DFT results

| crystal | space group | case | functional | result | experiment |
|---|---|---|---|---|---|
| Zn2Ti4ON | C2/m, no. 12 | 2/2 superlattice | r2SCAN | mean N–neighbor distance (6 nearest neighbors) 2.072 Å; mean O–neighbor distance (6 nearest neighbors) 2.115 Å | - |
| 1T-NbSe2 | - | - | r2SCAN+D3(BJ) | cell volume per atom 22 Å³ per atom | NbSe2 (P-6m2): volume 22.24 Å³/atom (diffraction) |
| Fe2Mn | Fmmm, no. 69 | - | PBEsol | magnetic moment 1.6 μ_B/atom | - |
| Zr4Co3Ga | P4/mmm | - | MACE-MPA-0 (machine-learned potential) | cell volume per atom 17 Å³ per atom | - |
| CuCo5 | P-6m2, no. 187 | - | PBEsol | density of states within about 0.4 eV of the Fermi energy 0.960 states/eV per atom; spin polarization around the Fermi energy -46.21 %; largest local magnetic moment (spin contribution) 1.561 μB | - |
| RuPdBaSi2 | I-4m2, no. 119 | - | PET-OMAD-S (machine-learned potential) | ΔHf -0.7 eV atom⁻¹ | - |
| YSiGe | P2/c, no. 13 | 2/2 superlattice | PET-OMat-S (machine-learned potential) | Voigt–Reuss–Hill shear modulus 23.76 GPa; E_VRH 64.46 GPa; polycrystalline Poisson's ratio ν (Hill average) 0.356; speed of sound (longitudinal, polycrystalline) 4.577 km s⁻¹; isotropic aggregate VS 2.162 km s⁻¹; Debye temperature ΘD from the average sound velocity 264.0 K | - |
| Pd4La2Sb2AsP | P-4m2, no. 115 | 1/1 superlattice | OFR2 | density of states within about 0.4 eV of the Fermi energy 0.387 states/eV per atom | - |